First-principles data

compound & space group & method & remark & result & experimental value \\
\hline
orthorhombic Pd2CaP2 & Fmmm, No. 69 & AM05 & - & density of states within about 0.4 eV of the Fermi energy 0.365 states/eV per atom & - \\
wulfenite (lead molybdate) & I4_1/a, No. 88 & PBEsol & without LO-TO splitting & highest phonon wavenumber at q = 0 (without LO–TO splitting) 860 cm⁻¹ & highest zone-centre phonon = 876 cm⁻¹ (tetragonal wulfenite, powder, Raman spectroscopy) \\